DFT results

Q: What does r2SCAN+SOC give for Ti4GaSn (P-6m2) (-4.5% biaxial strain in the (11-20) plane)?
A: The electronic density of states near the Fermi level (within about 0.2 eV) is 0.851 states/eV per atom, the strain energy Es is 60.10 meV per atom and the half-trace of the in-plane stress tensor (compression negative) is -13.90 GPa.

Task: estimate the HSE06 result for RbSc2Cl7 (Cmmm) (+3% biaxial strain in the (001) plane, other dimensions held).
Answer: calculated band gap 3.9 eV

Q: What does TM give for Sc4NiCu3 (P4/mmm, tetragonal)?
A: The electronic density of states near the Fermi level (within about 0.2 eV) is 0.729 states/eV per atom.

Q: What does DD-RSH-CAM give for KRb3Pd2H4 (Amm2, orthorhombic) (uniaxial strain ∥ [010]: -1.6%)?
A: The calculated band gap is 2.3 eV.

Task: estimate the r2SCAN result for SrMg7O8 (P3m1, trigonal).
Answer: electron effective mass 0.36 m₀

Q: What does PBEsol give for Mg2Hg2S3Se (R3m, rhombohedral)?
A: The enthalpy of formation is -0.8 eV atom⁻¹.

Q: What does PBEsol give for Li3Zn (Fm-3m, cubic) (remark: doubtful: two programs disagree under PBEsol)?
A: The resistivity ρ at 300 K is 19 μΩ·cm.

Q: What does r2SCAN+rVV10 give for TaMnIr2 (I-4m2, tetragonal) (remark: not the ground state)?
A: The net spin moment is 0.8 μB/atom.

Q: What does PBEsol+SOC give for Co2AlSi (P4/mmm, tetragonal)?
A: The electronic density of states near the Fermi level (within about 0.4 eV) is 0.477 states/eV per atom, the maximum local spin moment is 0.579 Bohr magnetons and the highest atom-resolved orbital moment mL in absolute value is 0.015 Bohr magnetons.

Task: estimate the AM05 result for C49 titanium disilicide.
Answer: volume 14 A^3/atom
In experiments on TiSi2 (Fddd), the volume is 14.14 Å³/atom (diffraction).

Q: What does r2SCAN give for Zn6Se5S (P31m, trigonal)?
A: The electron effective mass is 0.14 m₀.

Task: estimate the r2SCAN result for Ca2SeH2 (I4/mmm, tetragonal) (using the Sr2SeH2 cell parameters).
Answer: mean nearest-neighbour (NN) spacing 2.603 angstrom and average nearest-neighbor distance at the 4-coordinate Ca site 2.415 angstrom

Task: estimate the PET-OMat-S (machine-learned potential) result for CaPb2Te3 (Immm).
Answer: volume 35 A^3/atom

Task: estimate the vdW-DF2 result for CsRb3Ca4As2Sb2 (I4mm, tetragonal).
Answer: E_mix (ref. Cs2Ca2AsSb and Rb2Ca2AsSb, both P4mm) 2.586 meV per atom

Q: What does PBEsol give for Ba2Au (I4/mmm, tetragonal)?
A: The min. optical phonon freq. at Γ (imag. as negative) is 53.54 1/cm.

Q: What does HSE06 give for HfCoGa5 (P4/mmm, tetragonal)?
A: The volume is 16 A^3/atom.

Task: estimate the GFN1-xTB (tight binding) result for Ge2Si3 (R3m).
Answer: min. optical phonon freq. at Γ (imag. as negative) 49.57 1/cm

Task: estimate the r2SCAN result for Zr4CN (Cmmm, orthorhombic) ((010) plane strained biaxially by +1%).
Answer: calculated band gap 0.0 eV

Q: What does PBEsol give for trigonal silver fulminate (AgNCO) (R-3) (at 4 GPa)?
A: The static relative permittivity is 7.

Task: estimate the HSE06 result for Cu3Ir4Si2 (P-3m1, trigonal).
Answer: electronic density of states near the Fermi level (within about 0.2 eV) 0.355 states/eV per atom

Q: What does HSE06 give for LN-type zinc metastannate (uniaxial strain ∥ [0001]: +0.75%)?
A: The calculated minimum direct band gap is 3.096 eV.
In experiments on unstrained ZnSnO3 (R3c), the band gap is 3.4 eV.

Q: What does mTASK give for SrBaPCl (P3m1, trigonal)?
A: The calculated minimum direct band gap is 3.468 eV.

Task: estimate the PBEsol result for Ga4Al3N4As3 (R3m, rhombohedral).
Answer: enthalpy of formation -0.3 eV atom⁻¹

Task: estimate the BLYP result for SrYAu2Ga2 (P-3m1).
Answer: volume 25 A^3/atom